DFT results

Calculations on perovskite LuCrO₃ (at 6 gigapascals) with PBE0 (remark: not the ground state) yield a calculated band gap of 5.0 eV.
Calculations on rhombohedral ZnCdSn₂O₆ (space group #146) (under uniaxial strain of +2.4% in the [0001] direction) with HSE06@PBE yield a calculated band gap of 2.7 eV.
Calculations on tetragonal Ba₂ZrTiO₆ (space group #123) (under biaxial strain of -2.4% in the (001) plane) with hybrid DFT (HSE06) yield a calculated band gap of 3.8 eV. In the lab, unstrained Ba2ZrTiO6 (alloy, Pm-3m) shows a band gap of 3.3 eV (diffuse reflectance).
Calculations on trigonal TiSi₃O₈ (space group #156) with DFT (r2SCAN) yield a calculated band gap of 4.8 eV.
Calculations on hexagonal PdCu₃InBi (space group #187) (at 8 gigapascals) with SCAN yield a calculated band gap of 0.0 eV.
Calculations on pyrite-type MgTe₂ (under biaxial strain of -1.5% in the (111) plane) with DFT-LDA yield a calculated band gap of 0.9 eV.
With HSE06@PBE, we obtain for Zn2GeSiN4 (space group P21) a calculated band gap of 3.9 eV.
Calculations on CdZnSe2 (space group R3m) with HSE06@PBE yield a calculated band gap of 1.6 eV. When CdZnSe2 (alloy, F-43m) is measured, the band gap is 2.1 eV (experimental value quoted from Adachi's 2009 compilation).
Calculations on hexagonal Ni₇Al₂Ga₂ (space group #187) with vdW-DF yield a calculated band gap of 0.0 eV.
With BLYP, we obtain for monoclinic Pt₃Zn₃Sn₂ (space group #6) (shear strain of +2.4% between the [010] and [100] directions) (remark: doubtful: it relaxed to a cell whose proportions differ from the given one's by over 8%) a calculated band gap of 0.0 eV.
With PBE+D3(BJ), we obtain for Sn3SiO8 (space group Cmmm) (+3% biaxial strain in the (100) plane) a calculated band gap of 0.2 eV.
Calculations on wurtzite ZnTe (space group P63mc) with GW (G₀W₀@PBE) yield a calculated band gap of 2.3 eV. As measured, ZnTe (P63mc) has a band gap of 2.3 eV (nanostructure, micro-photoluminescence of single nanowires at room temperature).